| formula | symmetry | theory | volume per atom [A^3/atom] | expt. |
|---|---|---|---|---|
| GST124 | I-4m2, no. 119 | MACE-MPA-0 (machine-learned potential) | 32 | - |
| β-cobalt | - | PBEsol | 10 | volume = 11.13 Å³/atom (291 K, diffraction) |